DFT results

compound & symmetry & case & method & remark & result & lab value \\
\hline
RhAsO$_{4}$ & I4$_{1}$md, tetragonal & neutral oxygen-site vacancy & DFT-r2SCAN & - & change of the net moment by a vacancy 0.00 μB & - \\
Ta6S & P-1 & interstitial Au & DFT-r2SCAN & with one S atom pushed out of its site & volume that one added Au atom takes up 21.0 Å³ & - \\
LuY15Mo16O48 & Cm & - & r²SCAN+U & - & bulk modulus 186 GPa & - \\
orthorhombic magnesium germanium nitride & - & against: GaN & G₀W₀@r²SCAN & - & theoretical band gap by G0W0 4.63 eV & MgGeN2 (Pna21): band gap = 4.28 eV (film, optical transmittance) \\